Computed values

Measurements on NiCr2O4 (Fd-3m) find a volume of 10.24 Å³/atom (302 K, diffraction). We ran revPBE+D3 on spinel NiCr2O4 [Fd-3m] (remark: D3 may have made this false) and found that its cell volume per atom is 10 A^3/atom.